First-principles data

When Co5Cu3 intermetallic (No. 187) (+1.2% equibiaxial strain in (0001)) is calculated with SevenNet-l3i5 (machine-learned potential), the cell volume per atom is 11.4 Å^3/atom.
We ran DFT-r2SCAN on the iron nickel germanide FeNi2Ge (No. 123) (+2% equibiaxial strain in (001), other strain components zero) (remark: not the ground state; doubtful) and found that its ΔE vs. the undeformed cell is 9.726 meV/atom and its half-trace of the in-plane stress tensor (compression negative) is 6.571 GPa.
When the cadmium mercury selenide Cd5HgSe6 (No. 8) (+1.2% [100] uniaxial strain) is calculated with DFT-PBEsol, the cell volume per atom is 28.5 Å^3/atom.
We ran DFT-PBE on the yttrium scandium tantalum oxide Y2ScTaO7 (No. 65) (same cell size and shape as La2ScTaO7) and found that its calculated bandgap is 2.84 eV.
We ran GW (G0W0 from PBEsol) on the cesium aluminum gallium sulfide Cs2AlGaS4 (No. 5) (-1.2% equibiaxial strain in (001)) and found that its calculated Eg^dir is 5.017 eV.
We ran DFT-r2SCAN on the indium gallium aluminum phosphide In2Ga3AlP6 (No. 156) and found that its cell volume per atom is 22.1 Å^3/atom.
When the copper aluminum oxide CuAlO2 (No. 123) is calculated with SevenNet-l3i5 (machine-learned potential) (remark: doubtful: it includes the strain energy of another functional's geometry), the E_form is -1.28 eV atom⁻¹.
We ran DFT-r2SCAN on the gallium nitride GaN and found that its G_VRH is 114.8 GPa, its Hill-averaged Young's modulus is 288.4 GPa, its elastic tensor component C11 is 369.6 GPa, its elastic tensor component C12 is 133.6 GPa and its elastic tensor component C13 is 100.1 GPa. Measurements on it find a shear modulus of 120 GPa (isotropic average), a Young's modulus of 294 GPa, a C11 of 377 GPa (hexagonal, single crystal), a C12 of 145 GPa (298 K) and a C13 of 106 GPa (wurtzite).
When SnGe3Br8 (No. 187) is calculated with rev-vdW-DF2, the E_form is -0.71 eV atom⁻¹.
When Fe3Pt5 intermetallic (No. 6) is calculated with MACE-MPA-0 (machine-learned potential), the lowest Γ-point phonon frequency excluding acoustic modes (imaginary reported as negative) is 47.08 1/cm.
When tetragonal AgInSe2 is calculated with DFT-r2SCAN, the lowest Γ-point phonon frequency excluding acoustic modes (imaginary reported as negative) is 24.05 1/cm.
When the cesium rubidium strontium iodide CsRbSr2I6 (No. 123) (at 2 GPa) is calculated with HSE06@PBE, the calculated Eg^dir is 4.730 eV.
When the titanium tungsten hafnium silicide TiW2HfSi4 (No. 25) (+2.4% equibiaxial strain in (001), other strain components zero) is calculated with DFT (LDA), the mean nearest-neighbour distance is 2.611 Å, the d_min(Hf–first shell) is 2.756 Å and the longest Hf–neighbour distance in the first coordination sphere is 3.040 Å.
We ran PET-OMAD-S (machine-learned potential) on C14 MgZn2 and found that its E_form is -0.15 eV atom⁻¹. Experimentally, MgZn2 (P63/mmc) has a formation enthalpy of -32.7 kJ/mol (298 K, tin solution calorimetry).
When Li2Sn (Fm-3m) is calculated with r2SCAN+D3(BJ), the density of states within about 0.2 eV of the Fermi energy is 0.626 states/eV per atom and the average Fermi velocity is 6.781 10⁵ m/s.
When Ti3Sn intermetallic (No. 221) is calculated with DFT-PBEsol, the cell volume per atom is 17.4 Å^3/atom.
We ran WC on SiGe (No. 156) and found that its calculated Eg^dir is 0.953 eV.
We ran LAK on Sn2GeSiO8 (Cmm2) and found that its calculated Eg^dir is 2.764 eV.
When Ru5Pt3Ag2 intermetallic (No. 65) (+1.5% [100] uniaxial strain) is calculated with DFT-PBE, the lattice parameter a is 3.934 Å, the length of lattice vector b is 19.36 Å, the length of lattice vector c is 3.972 Å, the density is 14.35 g/cm3, the mean nearest-neighbour distance is 2.718 Å and the d_min(Pt–first shell) is 2.711 Å.
When the cobalt nickel silicide Co3NiSi4 (No. 146) is calculated with MACE-MPA-0 (machine-learned potential), the cell volume per atom is 10.8 Å^3/atom.
When the cobalt nickel silicide Co3NiSi8 (No. 139) (+1.5% [110] uniaxial strain) is calculated with DFT-PBE, the cell volume per atom is 13.0 Å^3/atom.
When Al4Sb3P (No. 38) (atomic ordering with Ima2 symmetry) is calculated with HSE06@PBE, the calculated bandgap is 0.96 eV.
When Pb2ZrTiO6 (Pmm2) (+1% biaxial strain in the (010) plane) is calculated with DFT-PBE, the longest Pb–neighbour distance in the first coordination sphere is 2.942 Å and the lattice strain perpendicular to the (010) planes is -0.680 %.
When SnGeSe4 (No. 164) (-1.2% [0001] uniaxial strain) is calculated with r2SCAN+D3(BJ), the lattice parameter a is 3.716 Å, the length of lattice vector c is 12.19 Å, the density is 5.775 g/cm3, the mean nearest-neighbour distance is 2.638 Å, the d_min(Sn–first shell) is 2.682 Å and the longest Sn–neighbour distance in the first coordination sphere is 2.682 Å.